Computed values

Within r²SCAN+rVV10, substitutional arsenic on the tellurium site (site 1 of 2) in NbW<sub>3</sub>Se<sub>6</sub>Te<sub>2</sub> (P3m1, No. 156) (1/6 substitution) is found to have a ΔE<sub>sub</sub> of 0.62 eV.
Within optB88-vdW, Sc5SiSe4 (I4/m) is found to have a computed band gap E<sub>g</sub> of 0.00 eV.
BaSrSn<sub>2</sub>Zn<sub>2</sub>Sb<sub>4</sub> (Cm, No. 8) was studied in MACE-MPA-0 (machine-learned potential), where its bulk modulus K equals 34 GPa.
Within HSE06 hybrid DFT, the (11-20) surface of CsCaInBr<sub>6</sub> (P312, No. 149) (thickness t = 14.4 Å) is found to have an IP of 7.44 eV.
The (001) surface of Hf<sub>5</sub>NbRu<sub>6</sub> (Immm, No. 71) (thickness t = 20.3 Å) was studied in DFT-LDA, where its average DOS within approximately ±0.2 eV of the Fermi level equals 0.458 states/eV per atom.
Within r²SCAN+D3(BJ), Zn<sub>8</sub>InGa<sub>3</sub>Mg<sub>4</sub> (P-1, No. 2) is found to have a formation energy from the elements of 0.01 eV/atom.
A neutral missing zinc atom in CrCo<sub>2</sub>Zn<sub>2</sub> (I4/mmm, No. 139) (25-atom host supercell, chemical potentials taken from the elemental phases) was studied in r2SCAN meta-GGA, where its energy of formation equals 1.28 eV.
Within r2SCAN meta-GGA, substitutional germanium on the phosphorus site (site 5 of 5) in InGa<sub>2</sub>B<sub>2</sub>P<sub>5</sub> (R3m, No. 160) (1/15 substitution) is found to have a ΔE<sub>sub</sub> of 1.55 eV.
Within TASK, a neutral missing sodium atom in KNaNbOF<sub>5</sub> (P4/nmm, No. 129) (cell size N<sub>atoms</sub> = 36) is found to have a total spin magnetic moment of the cell of 1 Bohr magnetons and a largest on-site spin moment of 0.318 Bohr magnetons.
Hf<sub>6</sub>AuAs<sub>2</sub> (P-62m, No. 189) was studied in DFT (PBEsol), where its formation energy from the elements equals -0.65 eV/atom.
Neutral titanium on the molybdenum site (next to 8 Mo) in TiTa<sub>2</sub>Mo<sub>5</sub> (I4/mmm, No. 139) (cell size N<sub>atoms</sub> = 32) was studied in r2SCAN meta-GGA, where its mean outward displacement of first-shell atoms from the defect site equals 0.034 Å and its maximum host-atom displacement Δr<sub>max</sub> equals 0.034 Å.
Within DFT (PBEsol), the (110) surface of TiMnRh<sub>2</sub> (P4/mmm, No. 123) (thickness t = 6.5 Å) is found to have a work function of 4.63 eV.
Within N12, Ag<sub>2</sub>SiSe<sub>3</sub> (P2<sub>1</sub>/c, No. 14) is found to have an electron band mass of 0.15 m_0.
YScAu<sub>2</sub>Ge<sub>2</sub> (P3m1, No. 156) was studied in r2SCAN meta-GGA, where its average DOS within approximately ±0.2 eV of the Fermi level equals 0.336 states/eV per atom.
Within BLYP, the (001) surface of MnIr<sub>4</sub> (I4/m, No. 87) (thickness t = 5.7 Å) (remark: not the ground state) is found to have an average DOS within approximately ±0.2 eV of the Fermi level of 1.339 states/eV per atom, a spin polarisation of the electronic states near the Fermi level of 11.78 % and a largest on-site spin moment of 3.697 Bohr magnetons.
A neutral missing selenium atom (site 1 of 2) in Sn<sub>5</sub>HgSe<sub>6</sub> (C2/m, No. 12) (36-atom host supercell, chemical potentials taken from the elemental phases) was studied in GAM (remark: doubtful: it includes the strain energy of another functional's geometry), where its energy of formation equals -0.31 eV.
The (100) surface of LaTiIr2Ga (I-4m2) (8.1 Å film) was studied in optB88-vdW (remark: doubtful: it includes the strain energy of another functional's geometry), where its γ<sub>surf</sub> equals 1.77 J m⁻².
Within r2SCAN meta-GGA, the (100) surface of SrLaGaO4 (I4mm) (3.8 Å film) is found to have a γ<sub>surf</sub> of 1.03 J m⁻².
BaSr<sub>2</sub>Ag<sub>12</sub> (Fmmm, No. 69) was studied in GAM (remark: doubtful: it includes the strain energy of another functional's geometry), where its formation energy from the elements equals 0.14 eV/atom.
Measurements on SrBiO2Cl (Cmcm) find a band gap of 3.5 eV (powder). Within HSEsol, SrBiO<sub>2</sub>Cl (P2<sub>1</sub>/m, No. 11) is found to have a computed minimum direct band gap of 5.005 eV and a harmonic mean of the directional hole effective masses of 1.494 m_0.
Within DFT (PBEsol), the (001) surface of V<sub>2</sub>Pt (Fmmm, No. 69) (thickness t = 11.7 Å) is found to have a γ<sub>surf</sub> of 3.45 J m⁻².
Within PBEsol+DMFT, CrB<sub>4</sub> (Immm, No. 71) is found to have a largest paramagnetic-state d-shell local moment at long times of 0.094 Bohr magnetons, a max. instantaneous d moment of 1.779 Bohr magnetons and a quasi-particle mass in units of the bare band mass of 1.108.
The (100) surface of RuPS (P2<sub>1</sub>/c, No. 14) (thickness t = 16.0 Å) was studied in rev-vdW-DF2, where its IP equals 5.47 eV.
Within r2SCAN meta-GGA, the (110) surface of La<sub>5</sub>Cu<sub>4</sub>Zn (P4/mmm, No. 123) (thickness t = 5.1 Å) is found to have a computed band gap E<sub>g</sub> of 0.00 eV.